Computed values

Calculations on Mn₃Pt₁₂Cu (P4/mmm) with GGA-PBEsol (remark: without LO-TO splitting) yield a highest-frequency Γ mode without LO–TO splitting of 224 1/cm. With GGA-PBEsol, we obtain for Ca4Mg4Si3Ge (I4mm) (+1.5% biaxial strain in the (001) plane) a computed VBM–CBM gap of 0.00 eV. With GAM, we obtain for stannite Cu2ZnGeSe4 (I-42m) (+1% uniaxial strain along [110]) a volume per atom of 24.1 Å³ per atom. As measured, unstrained Cu2ZnGeSe4 (I-42m) has a volume of 21.73 Å³/atom (diffraction). Calculations on CaHgPH (R-3m) with HSE yield a computed VBM–CBM gap of 1.44 eV. Calculations on TaNbMn (Imma) with SevenNet-l3i5 (machine-learned potential) yield a volume per atom of 16.1 Å³ per atom. Calculations on Mn₃Fe₃PtCo (P4mm) (ε_biax = +1.5% in the (001) plane, all other strains zero) with GGA-PBEsol (remark: doubtful) yield a net spin moment of 0.83 Bohr magnetons per atom. With rSCAN, we obtain for SrB2S4 (I4/m) a hole effective mass mh* harmonically averaged over directions of 0.960 m0. With r2SCAN+SOC, we obtain for Y₄Ir₇Pb₆ (Im-3m) ([001] axis strained uniaxially by +1%) an electronic DOS in a window of about ±0.4 eV centered on the Fermi energy of 0.401 states/eV per atom. With HSE, we obtain for SrSb₄ (P2₁/c) a computed VBM–CBM gap of 0.81 eV. With r2SCAN-L, we obtain for Zr3Ir2Si4 (C2/m) a volume per atom of 16.5 Å³ per atom. Calculations on TiTaCo2Al4 (Pmm2) with vdW-DF-C09 (remark: doubtful: it includes the strain energy of another functional's geometry) yield a formation enthalpy of -0.32 eV/atom. Calculations on SbGaO₃ (Pnma) with vdW-DF-cx (remark: doubtful: it includes the strain energy of another functional's geometry) yield a formation enthalpy of -1.62 eV/atom. Calculations on C6H11NO5 (P1) with rVV10 yield a volume per atom of 8.1 Å³ per atom. Measurements on it find a volume of 8.15 Å³/atom (150 K, diffraction). Calculations on SiGeSb₂Se₆ (R3) with HSE06+D3 yield a computed VBM–CBM gap of 0.99 eV. Calculations on CsIF₆ (R-3m) with GGA-PBEsol yield a GH of 3.11 GPa, a polycrystalline Young's modulus (Hill) of 8.46 GPa, a c11 of 16.02 GPa, a c12 of 7.33 GPa, a c13 of 6.50 GPa and a c33 of 17.77 GPa. With rVV10, we obtain for C₄H₈N₂Se₄ (C2/m) a formation enthalpy of 0.07 eV/atom.